* C10H8AgN2O10V4 (P-1): r2SCAN+rVV10 mean atomic volume 10.9 Å3/atom
* YZn3 (Pnma): r2SCAN meta-GGA mean atomic volume 18.0 Å3/atom [experiment: volume 18.62 Å³/atom (diffraction)]
* LaNiO3 (Imma): r2SCAN+U mean atomic volume 11.4 Å3/atom [experiment: LaNiO3 (R-3c): volume 11.25 Å³/atom (diffraction)]
* Cu9Ag (Pmmm): r2SCAN meta-GGA mean atomic volume 12.1 Å3/atom